{"formula": "Co2MnGa", "sg": "No. 221", "xc": "GGA-PBEsol", "net moment [μB per atom]": 1.01, "expt.": "Co2MnGa (L21 full Heusler (Cu2MnAl type), Fm-3m): saturation moment per atom = 1.012 μB (magnetometry)"}
{"formula": "MnRhNiAl", "sg": "No. 47", "case": "in the MnRhNiGa lattice", "xc": "LDA", "net moment [μB per atom]": 1.07}
{"formula": "ZrWCoSi2", "sg": "I-4m2", "xc": "GGA-PBEsol", "net moment [μB per atom]": 0.23}
{"formula": "Ni2Fe", "sg": "No. 10", "case": "shear strain of +1.8% between the [010] and [001] directions", "xc": "GGA-PBEsol", "net moment [μB per atom]": 1.28, "expt.": "unstrained Ni2Fe (alloy, Fm-3m): saturation moment per atom = 1.444 μB (2 K, SQUID)"}
{"formula": "VBr2I", "sg": "Ama2", "case": "spins 90° spiral", "xc": "HSE06+D3(BJ)", "net moment [μB per atom]": 0.00}
{"formula": "Hf2CrSi2", "sg": "No. 12", "case": "opposite spins on successive (010) layers", "xc": "GGA-PBEsol", "net moment [μB per atom]": 0.00}
{"formula": "Ag2PuCl6", "sg": "No. 12", "xc": "v2-sregTM", "net moment [μB per atom]": 0.44}
{"formula": "CoPd4Ni2Au", "sg": "P4mm", "xc": "GGA-PBEsol", "net moment [μB per atom]": 0.59}
{"formula": "TiReCo4", "sg": "No. 216", "case": "in the TiMnCo4 lattice", "xc": "GGA-PBEsol", "net moment [μB per atom]": 0.39}
{"formula": "Sc5Co4Ge", "sg": "No. 123", "xc": "HSE", "net moment [μB per atom]": 0.19}
{"formula": "V4CuTe8", "sg": "No. 216", "xc": "HSE", "net moment [μB per atom]": 0.54}
{"formula": "ZrMnZn3Hg", "sg": "R3m", "case": "+0.8% uniaxial strain along [0001]", "xc": "AM05", "net moment [μB per atom]": 0.20}
{"formula": "Ti2NbMoSe8", "sg": "Cm", "case": "+1% biaxial strain in the (100) plane", "xc": "rVV10", "net moment [μB per atom]": 0.08}
{"formula": "AgNi2IO6", "sg": "No. 146", "xc": "vdW-DF-cx", "remark": "not the ground state", "net moment [μB per atom]": 0.40}
{"formula": "TaWCo9Cu", "sg": "No. 160", "xc": "GGA-PBEsol", "net moment [μB per atom]": 0.69}
{"formula": "TiCuAgF8", "sg": "No. 156", "xc": "r²SCAN", "net moment [μB per atom]": 0.09}